Calculated properties

## CuAu-ordered GaAs0.5P0.5 (space group P-4m2)
DFT (PBEsol) results
volume: 21 Å³/atom

## PtCuSn2 (space group Pnnm)
PET-OMat-S (machine-learned potential) results
volume: 20 Å³/atom

## Y2Sc2Si3 (space group P-6m2)
DFT (PBEsol) results
volume: 25 Å³/atom

## ordered Ga0.5Al0.5Sb (space group Cm)
DFT (PBEsol) results
remark: doubtful: the cells may differ in a second way, such as a distortion that only some of them made, so their differences needn't come from the stated change
volume: 22 Å³/atom

## Ti2NbCN2 (space group P-3m1)
DFT (PBE) results
volume: 10 Å³/atom

## La2ScTiO6 (space group I4/m)
DFT (PBEsol) results
remark: doubtful
volume: 12 Å³/atom

## ordered Mg0.5Zn0.5O (space group Pm)
BLYP results
volume: 13 Å³/atom

## fcc Cu
DFT (PBEsol) results
volume: 11 Å³/atom
expt.: volume = 11.60 Å³/atom (diffraction)

## hexagonal TiB2
SevenNet-0 (machine-learned potential) results
volume: 9 Å³/atom
expt.: volume = 8.59 Å³/atom (diffraction)

## InNbO4 (space group P2/c)
MACE-MPA-0 (machine-learned potential) results
volume: 13 Å³/atom
expt.: volume = 11.96 Å³/atom (diffraction)

## CrB-type YGe
DFT (PBEsol) results
volume: 23 Å³/atom

## InAs (space group Pa-3)
PET-OMat-S+D3(BJ) (machine-learned potential) results
volume: 26 Å³/atom
expt.: InAs (F-43m): volume = 27.79 Å³/atom (diffraction)

## CoPd2Ni (space group Pmm2)
MACE-MPA-0 (machine-learned potential) results
volume: 13 Å³/atom

## HfTi2NbN4 (space group C2/m)
PET-OMat-S (machine-learned potential) results
volume: 11 Å³/atom

## Ge2Sb2Te5 (space group Cm)
r2SCAN meta-GGA results
volume: 32 Å³/atom

## Fe2O3 (space group R-3c)
DFT (PBE) results
volume: 9 Å³/atom
expt.: volume = 10.06 Å³/atom (diffraction)

## In2GaAs3 (space group Imm2)
DFT (PBEsol) results
volume: 26 Å³/atom

## LuAlO3 (space group R3c)
MACE-MPA-0 (machine-learned potential) results
volume: 10 Å³/atom

## MoRu (space group P-6m2)
DFT (PBE) results
volume: 15 Å³/atom

## γ-CuCl
DFT (PBEsol) results
volume: 19 Å³/atom
expt.: volume = 19.90 Å³/atom (diffraction)

## AuGa (space group Pnma)
r2SCAN meta-GGA results
volume: 18 Å³/atom
expt.: volume = 17.14 Å³/atom (diffraction)

## Fe6Sn2GeSi3 (space group P-6m2)
PET-OMat-S (machine-learned potential) results
volume: 14 Å³/atom

## AlGa2BP4 (space group P-42m)
PET-OMAD-S+D3(BJ) (machine-learned potential) results
volume: 17 Å³/atom

## ordered Sn0.5Si0.5 (space group Imm2)
r2SCAN meta-GGA results
volume: 29 Å³/atom

## YLuO3 (space group R3c)
DFT-LDA results
remark: doubtful
volume: 13 Å³/atom

## InTe (space group R3m)
PBE+D3(BJ) results
volume: 35 Å³/atom
expt.: InTe (Fm-3m): volume = 29.22 Å³/atom (diffraction)

## polar orthorhombic ZrO2
DFT (PBE) results
volume: 12 Å³/atom
expt.: volume = 11.28 Å³/atom (diffraction)

## Mn2NiAg (space group P4/mmm)
MACE-MPA-0 (machine-learned potential) results
volume: 15 Å³/atom

## MgAl2O4 spinel (space group Fd-3m)
MACE-MPA-0 (machine-learned potential) results
volume: 10 Å³/atom
expt.: volume = 9.42 Å³/atom (diffraction)

## ordered Sr0.5Ca0.5H2 (space group Pmc21)
BLYP+D3(BJ) results
volume: 13 Å³/atom

## ScInGa2Al2N6 (space group Cm)
PET-OMat-S (machine-learned potential) results
volume: 13 Å³/atom

## Sr2Pb2Bi2AsCl3 (space group Cm)
DFT (PBE) results
volume: 33 Å³/atom